DFT results

We ran WC on defect chalcopyrite mercury gallium sulfide and found that its mean atomic volume is 22.5 A^3/atom. As measured, it has a volume of 22.21 Å³/atom (diffraction).
We ran DFT-PBE on VMoC (space group I-4m2) and found that its calculated band-gap energy is 0.00 eV. Experimentally, VMoC (hexagonal) has a band gap of 0 eV (a metal, no gap).
When alpha-zirconium (space group P6₃/mmc) is calculated with DFT (r2SCAN), the N(E) within ~0.2 eV of EF is 0.839 states/eV per atom and the average vF is 3.437 10⁵ m/s.
We ran DFT-PBEsol on GaBP₂ (space group R3m) (sheared by +1.8% between the [0001] and [11̄00] axes) and found that its polycrystalline longitudinal sound velocity is 7.605 km s⁻¹, its polycrystalline transverse sound velocity is 4.609 km s⁻¹ and its elastic Debye temperature θD is 606.8 K.
We ran DFT-PBEsol on AlB₃N₄ (space group P4̄m2) (-0.75% (100) biaxial strain) and found that its bulk modulus K is 337 GPa.
We ran hybrid DFT (HSE06) on ordered AlAs₀.₅Sb₀.₅ (space group P4̄m2) (-0.75% (001) biaxial strain) and found that its calculated band-gap energy is 1.33 eV.
When TiAl (space group P6₃/mmc) is calculated with DFT-PBEsol, the N(E) within ~0.2 eV of EF is 1.171 states/eV per atom, the average vF is 3.055 10⁵ m/s, the GH is 44.59 GPa, the polycrystalline Young's modulus (Hill) is 118.0 GPa, the C11 is 139.0 GPa and the C12 is 98.36 GPa. Measurements on TiAl (γ, P4/mmm) find a shear modulus of 70.1 GPa and a Young's modulus of 170 GPa (298 K, approximate).
We ran DFT-PBEsol on alpha-magnesium dihydride (sheared by +2.25% between the [001] and [100] axes) and found that its mean nearest-neighbour (NN) spacing is 1.925 Å, its minimum first-shell distance around Mg is 1.925 Å and its largest Mg–ligand distance in the first coordination shell is 1.955 Å.